Compound; Symmetry; Case; Theory; Remark; Result; lab value
Ag2MgGeS4; Pmn21; -; HSE06; -; calculated bandgap 2.2 eV; -
NiHgO₃; R3̄c, #167; double counting: following, bands: r2scan, kelvin: 600; r2SCAN+DMFT at 600 K, paramagnetic; -; "largest long-lived local moment of the paramagnet along a single axis from dynamical mean-field theory 0.00 μ_B; maximum instantaneous local moment along a single axis (DMFT) 1.21 μ_B"; -
Mg2ZrCrC2N2; P63/mmc; -; r2SCAN; -; "mass density 4.70 g/cm3; energy above the lowest-energy combination of other phases 66 meV per atom; E_coh 5.43 eV per atom; electronic density of states at the Fermi level N(EF) 0.09 per eV per atom"; -
BeHgSe₂; Pca2₁, #29; -; r2SCAN+rVV10; -; "mass density 6.92 g/cm3; energy above the lowest-energy combination of other phases 32 meV per atom; E_coh 3.07 eV per atom"; -
YSe₂F; P2₁/m, #11; -; r2SCAN+rVV10; -; mean atomic volume 23 Å³ per atom; -
Sc₂PtS₄; P1̄, #2; -; r2SCAN+rVV10; -; mean atomic volume 20 Å³ per atom; -
Al₁₀Ge₂O₁₉; Cmc2₁, #36; (0 1 0)-oriented surface; r2SCAN; perhaps lowered by a distortion; surface energy γ 1.5 J/m²; -
Sc2ZrTaN5; P-1; -; r2SCAN; -; enthalpy of formation -1.8 eV per atom; -
Cs4Ag2VPS8; P1; -; HSE06; -; enthalpy of formation -1.0 eV per atom; -
Tc₂LaNaO₆; Pmc2₁, #26; (1 0 0)-oriented surface; r2SCAN; may be polar; surface energy γ 1.4 J/m²; -
Cs₂SbBrCl₅; I4₁/amd, #141; (1 1 1)-oriented surface; r2SCAN; -; work function 5.4 eV; -
ReTi₂Al₃La₃Sr₃O₁₈; P1̄, #2; -; HSE06; -; enthalpy of formation -3.2 eV per atom; -
WGa₂N₄; P3m1, #156; -; r2SCAN; -; enthalpy of formation -0.4 eV per atom; -
CrFe₂Ni₃O₇F; Imma, #74; -; r2SCAN+U; -; enthalpy of formation -1.7 eV per atom; -
Sc2Mn3Co; P63/mmc; no spin; r2SCAN; -; "mass density 6.46 g/cm3; E_coh 3.66 eV per atom; electronic density of states at the Fermi level N(EF) 0.793 per eV per atom"; -
TlTeF₅; Pnma, #62; -; G0W0 from r2SCAN; -; calculated Eg,dir − Eg (G0W0, no excitonic effects) 0.49 eV; -
SrKAs; P4/nmm, #129; type: half-Heusler; the RPA on a second structure type (on r2SCAN's orbitals); -; ΔE_RPA (half-Heusler) 25 meV per atom; -
Sc4Si3; P1; -; r2SCAN; -; enthalpy of formation -0.8 eV per atom; -
tetragonal GaFeMn₂; I4̄m2, #119; -; r2SCAN; -; "mass density 7.57 g/cm3; energy above the lowest-energy combination of other phases 31 meV per atom; electronic density of states at the Fermi level N(EF) 0.32 per eV per atom"; -
vanadia; P2₁/m, #11; non-spin-polarized; r2SCAN+U+rVV10; -; calculated smallest valence-to-conduction band separation at the same k-point 2.19 eV; V2O5 (Pmmn): smallest direct gap = 2.3 eV (powder, diffuse reflectance)
Mo₂Nb₃C; P2₁/m, #11; -; r2SCAN; -; mean atomic volume 15 Å³ per atom; -
Hf₃Se; Cmcm, #63; (1 3 0)-oriented surface; r2SCAN; -; surface energy γ 1.5 J/m²; -
V₆SiB; Pmc2₁, #26; -; r2SCAN; -; bulk elastic modulus 206 GPa; -
BaNi2HfO6; Cm; -; r2SCAN+U; -; "maximum local magnetic moment 1.67 μ_B; volume magnetization μ0M 0.02 T; FM stabilisation energy against the most favourable competing order -48 meV per magnetic atom"; -
LiBeGe14Bi; F-43m; (211) surface; r2SCAN; -; surface energy γ 0.9 J/m²; -
ZrCu₂O₃; P1̄, #2; -; r2SCAN; -; mean atomic volume 11 Å³ per atom; -
FeThSi; I4₁md, #109; -; r2SCAN; -; net magnetization 0.0 Bohr magnetons per atom; -
YTiN2; P4/n; -; r2SCAN; -; net magnetization 0.0 Bohr magnetons per atom; -
ZrHPO₄F₂; P1̄, #2; -; r2SCAN+rVV10; -; mean atomic volume 12 Å³ per atom; -
Li6LaAs3; R-3m; (0001) surface; r2SCAN; -; ionization energy 3.1 eV; -
WSbO₅; P2₁, #4; -; r2SCAN+rVV10; -; mean atomic volume 12 Å³ per atom; -
Mo₅Si₂; I4/mmm, #139; -; r2SCAN; -; net magnetization 0.0 Bohr magnetons per atom; -